Calculations on Ag$_2$CdGeTe$_2$Se$_2$ (C2, monoclinic) (-0.75% biaxial strain in the (100) plane) with DFT (r2SCAN) yield a lattice parameter a of 13.87 angstrom, a lattice parameter b of 6.088 angstrom, a c-axis length of 6.061 angstrom, a ρ$_{calc}$ of 5.820 g/cm3, a mean nearest-neighbor separation of 2.546 angstrom and a smallest first-neighbour distance of silver of 2.629 angstrom.

Calculations on La2Zr2O5Te2 (I4/mmm) with hybrid DFT (HSE06) yield a lattice parameter a of 4.095 angstrom, a c-axis length of 27.57 angstrom, a ρ$_{calc}$ of 5.716 g/cm3, a mean nearest-neighbor separation of 2.349 angstrom, a smallest first-neighbour distance of zirconium of 1.941 angstrom and a first-shell Zr bond distance (max.) of 2.107 angstrom.

Calculations on La$_2$AuZn$_3$ (Pmm2, orthorhombic) with DFT (r2SCAN) yield a lattice parameter a of 3.783 angstrom, a lattice parameter b of 4.577 angstrom, a c-axis length of 8.008 angstrom, a ρ$_{calc}$ of 8.036 g/cm3, a mean nearest-neighbor separation of 2.827 angstrom and an average bond length from Zn to its 3 closest atoms of 2.641 angstrom.

Calculations on epsilon-Cu3Sn (Pmmn) with DFT (r2SCAN) yield a lattice parameter a of 4.280 angstrom, a lattice parameter b of 5.477 angstrom, a c-axis length of 4.788 angstrom, a ρ$_{calc}$ of 9.153 g/cm3, a mean nearest-neighbor separation of 2.609 angstrom and a smallest first-neighbour distance of copper of 2.578 angstrom. In experiments on Cu3Sn (Pmmn), a = 4.32, b = 5.49, c = 4.74 Å (diffraction, on the paper's own axes) and the density is 8.9 g/cm³ (orthorhombic Cu3Ti type).

Calculations on TlGaSSe (P6$_3$mc, hexagonal) (+3.6% biaxial strain in the (0001) plane) with rVV10 yield a lattice parameter a of 4.064 angstrom, a c-axis length of 15.81 angstrom, a ρ$_{calc}$ of 5.658 g/cm3, a mean nearest-neighbor separation of 2.611 angstrom, a smallest first-neighbour distance of thallium of 2.701 angstrom and a first-shell Tl bond distance (max.) of 2.747 angstrom.

Calculations on NaCuC$_2$ (P4/mmm, tetragonal) (-2% biaxial strain in the (110) plane) with DFT (r2SCAN) yield a lattice parameter a of 3.702 angstrom, a c-axis length of 4.815 angstrom, a ρ$_{calc}$ of 2.783 g/cm3, a mean nearest-neighbor separation of 1.729 angstrom, a smallest first-neighbour distance of carbon of 1.236 angstrom and a first-shell C bond distance (max.) of 1.236 angstrom. Measurements on unstrained NaCuC2 (P4/mmm) find a = 3.766 Å (X-ray powder diffraction).

Calculations on Ta$_6$O (C2/m, monoclinic) (+2.4% biaxial strain in the (001) plane) with DFT (r2SCAN) yield a lattice parameter a of 4.994 angstrom, a lattice parameter b of 9.874 angstrom, a c-axis length of 4.756 angstrom, a ρ$_{calc}$ of 15.68 g/cm3, a mean nearest-neighbor separation of 2.189 angstrom and a smallest first-neighbour distance of tantalum of 2.058 angstrom.

Calculations on Hf$_2$GaBi$_3$ (P$\bar{4}$m2, tetragonal) (-3% biaxial strain in the (001) plane) with DFT (r2SCAN) yield a lattice parameter a of 3.925 angstrom, a c-axis length of 8.996 angstrom, a ρ$_{calc}$ of 12.62 g/cm3, a mean nearest-neighbor separation of 2.929 angstrom, a smallest first-neighbour distance of gallium of 2.776 angstrom and a first-shell Ga bond distance (max.) of 3.023 angstrom.

With DFT (r2SCAN), we obtain for BeZnS$_2$ (P$\bar{4}$m2, tetragonal) (-1.5% uniaxial strain along [001]) a lattice parameter a of 3.628 angstrom, a c-axis length of 5.108 angstrom, a ρ$_{calc}$ of 3.420 g/cm3, a mean nearest-neighbor separation of 2.181 angstrom, a smallest first-neighbour distance of beryllium of 2.141 angstrom and a first-shell Be bond distance (max.) of 2.141 angstrom.

Calculations on ScGaAlN$_3$ (P3m1, trigonal) with DFT (r2SCAN) yield a lattice parameter a of 3.026 angstrom, a c-axis length of 7.346 angstrom, a ρ$_{calc}$ of 5.234 g/cm3, a mean nearest-neighbor separation of 2.109 angstrom, a smallest first-neighbour distance of scandium of 2.193 angstrom and a first-shell Sc bond distance (max.) of 2.197 angstrom.

Calculations on Ti$_6$PdPt (Pm$\bar{3}$, cubic) with DFT (r2SCAN) yield a lattice parameter a of 5.032 angstrom, a ρ$_{calc}$ of 7.673 g/cm3, a mean nearest-neighbor separation of 2.573 angstrom, a smallest first-neighbour distance of platinum of 2.808 angstrom and a first-shell Pt bond distance (max.) of 2.808 angstrom.

Calculations on ScAlN$_2$ (P4/mmm, tetragonal) with DFT (r2SCAN) yield a lattice parameter a of 3.049 angstrom, a c-axis length of 4.324 angstrom, a ρ$_{calc}$ of 4.127 g/cm3, a mean nearest-neighbor separation of 2.156 angstrom, a smallest first-neighbour distance of scandium of 2.156 angstrom and a first-shell Sc bond distance (max.) of 2.162 angstrom.

Calculations on HfV2Ga4 (I4/mmm) with DFT (r2SCAN) yield a lattice parameter a of 6.405 angstrom, a c-axis length of 5.148 angstrom, a ρ$_{calc}$ of 8.795 g/cm3 and a mean nearest-neighbor separation of 2.569 angstrom. In the lab, HfV2Ga4 (I4/mmm) shows a = 6.432, c = 5.19 Å.

Calculations on YAlSi (P-6m2) with DFT (r2SCAN) yield a lattice parameter a of 4.165 angstrom, a c-axis length of 4.010 angstrom, a ρ$_{calc}$ of 3.968 g/cm3 and a mean nearest-neighbor separation of 2.647 angstrom.

With DFT (r2SCAN), we obtain for layered antiperovskite Li$_7$O$_2$Br$_3$ a lattice parameter a of 3.931 angstrom, a c-axis length of 21.61 angstrom, a ρ$_{calc}$ of 3.184 g/cm3 and a mean nearest-neighbor separation of 2.145 angstrom. In the lab, it shows a = 4.035, c = 21.61 Å (diffraction).

Calculations on stannite-type Cu$_2$ZnSiTe$_4$ (-0.75% uniaxial strain along [110]) with DFT (r2SCAN) yield a lattice parameter a of 5.956 angstrom, a c-axis length of 11.95 angstrom, a ρ$_{calc}$ of 5.727 g/cm3, a mean nearest-neighbor separation of 2.567 angstrom, a smallest first-neighbour distance of zinc of 2.664 angstrom and a first-shell Zn bond distance (max.) of 2.671 angstrom. Experimentally, unstrained Cu2ZnSiTe4 (stannite, I-42m) has a = 5.972, c = 11.797 Å (300 K) and a density of 5.77 g/cm³ (300 K, X-ray).

Calculations on CO$_2$ (R$\bar{3}$c, rhombohedral) (at 2 GPa) with r2SCAN+D3(BJ) yield a lattice parameter a of 9.359 angstrom, a c-axis length of 11.56 angstrom, a ρ$_{calc}$ of 2.000 g/cm3, a mean nearest-neighbor separation of 1.159 angstrom, a smallest first-neighbour distance of oxygen of 1.159 angstrom and a first-shell O bond distance (max.) of 1.159 angstrom. When CO2 (solid, Pa-3) at ambient pressure is measured, the density is 1.565 g/cm³ (193 K).

With DFT (r2SCAN), we obtain for KNa2VO4 (I-42m) (at 2.5 GPa) a lattice parameter a of 5.692 angstrom, a c-axis length of 7.009 angstrom, a ρ$_{calc}$ of 2.926 g/cm3 and a mean nearest-neighbor separation of 1.979 angstrom.

Calculations on NbWB$_2$ (Amm2, orthorhombic) with DFT (r2SCAN) yield a lattice parameter a of 3.124 angstrom, a lattice parameter b of 3.229 angstrom, a c-axis length of 8.587 angstrom, a ρ$_{calc}$ of 11.44 g/cm3 and a mean nearest-neighbor separation of 2.115 angstrom.

Calculations on PNO$_2$F$_6$ (Cmmm, orthorhombic) (at 2 GPa) with HSE06+D3 yield a lattice parameter a of 6.410 angstrom, a c-axis length of 5.208 angstrom, a ρ$_{calc}$ of 2.847 g/cm3, a mean nearest-neighbor separation of 1.462 angstrom, a smallest first-neighbour distance of phosphorus of 1.599 angstrom and a first-shell P bond distance (max.) of 1.615 angstrom.

With DFT-PBEsol, we obtain for Cs$_2$Ga$_2$BrCl$_5$ (P1, triclinic) a lattice parameter a of 6.182 angstrom, a lattice parameter b of 7.223 angstrom, a c-axis length of 8.359 angstrom, a ρ$_{calc}$ of 3.192 g/cm3, a mean nearest-neighbor separation of 2.514 angstrom and a smallest first-neighbour distance of cesium of 3.515 angstrom.

With DFT (r2SCAN), we obtain for ilmenite ZnSnO$_3$ a lattice parameter a of 5.299 angstrom, a c-axis length of 14.06 angstrom, a ρ$_{calc}$ of 6.762 g/cm3 and a mean nearest-neighbor separation of 2.030 angstrom. Experiment gives it a = 5.284, c = 14.091 Å (powder, X-ray diffraction).

Calculations on LaAg2In2 (Fmmm) with DFT-PBEsol yield a lattice parameter a of 6.593 angstrom, a lattice parameter b of 6.581 angstrom, a c-axis length of 11.02 angstrom, a ρ$_{calc}$ of 8.121 g/cm3, a mean nearest-neighbor separation of 2.883 angstrom and an average bond length from In to its 5 closest atoms of 2.715 angstrom.

Calculations on AuCuHgSiS$_4$ (I$\bar{4}$, tetragonal) with DFT (r2SCAN) yield a lattice parameter a of 5.580 angstrom, a c-axis length of 10.53 angstrom, a ρ$_{calc}$ of 6.253 g/cm3 and a mean nearest-neighbor separation of 2.266 angstrom.

Calculations on HfTiC (Pmn2$_1$, orthorhombic) with DFT (r2SCAN) yield a lattice parameter a of 3.251 angstrom, a lattice parameter b of 5.221 angstrom, a c-axis length of 5.214 angstrom, a ρ$_{calc}$ of 8.944 g/cm3 and a mean nearest-neighbor separation of 2.173 angstrom.

With DFT (r2SCAN), we obtain for rutile RuO$_2$ (+3% biaxial strain in the (110) plane) a lattice parameter a of 4.517 angstrom, a c-axis length of 3.201 angstrom, a ρ$_{calc}$ of 6.774 g/cm3, a mean nearest-neighbor separation of 1.959 angstrom, a smallest first-neighbour distance of oxygen of 1.922 angstrom and a first-shell O bond distance (max.) of 2.041 angstrom. Experiment gives unstrained RuO2 (P42/mnm) a density of 7.2 g/cm³ (293 K). Experiment gives unstrained RuO2 (tetragonal, P42/mnm) a = 4.51, c = 3.11 Å.

With DFT (r2SCAN), we obtain for Ta10MoW (C2/m) (+0.75% biaxial strain in the (001) plane) a lattice parameter a of 5.753 angstrom, a lattice parameter b of 9.293 angstrom, a c-axis length of 8.450 angstrom, a ρ$_{calc}$ of 16.32 g/cm3, a mean nearest-neighbor separation of 2.793 angstrom and a smallest first-neighbour distance of molybdenum of 2.774 angstrom.

With DFT (r2SCAN), we obtain for Fe$_3$IrN (Pm$\bar{3}$m, cubic) a lattice parameter a of 3.836 angstrom, a mean nearest-neighbor separation of 2.077 angstrom and an average bond length from Fe to its 2 closest atoms of 1.918 angstrom.

With DFT (r2SCAN), we obtain for PbSiO$_4$ (C222$_1$, orthorhombic) (remark: doubtful: two programs disagree under PBEsol) a lattice parameter a of 6.183 angstrom.

Calculations on rhombohedral As$_2$Te$_3$ (-3% uniaxial strain along [0001]) with r2SCAN+D3(BJ) yield a lattice parameter a of 4.070 angstrom, a c-axis length of 28.80 angstrom, a ρ$_{calc}$ of 6.422 g/cm3, a mean nearest-neighbor separation of 2.857 angstrom, a smallest first-neighbour distance of arsenic of 2.829 angstrom and a first-shell As bond distance (max.) of 2.969 angstrom. When unstrained As2Te3 (R-3m) is measured, a = 4.047, c = 29.492 Å (300 K, powder diffraction). When unstrained As2Te3 (monoclinic, C2/m) is measured, the density is 6.25 g/cm³.

With DFT (r2SCAN), we obtain for KRbMg2Sb2 (P4mm) a lattice parameter a of 4.853 angstrom, a c-axis length of 8.442 angstrom, a ρ$_{calc}$ of 3.480 g/cm3, a mean nearest-neighbor separation of 3.176 angstrom and an average bond length from K to its 18 closest atoms of 4.147 angstrom.

Calculations on NbMo (Imma, orthorhombic) with DFT (r2SCAN) yield a lattice parameter a of 4.543 angstrom, a lattice parameter b of 4.549 angstrom, a c-axis length of 6.438 angstrom, a ρ$_{calc}$ of 9.427 g/cm3, a mean nearest-neighbor separation of 2.784 angstrom and an average bond length from Mo to its 8 closest atoms of 2.785 angstrom.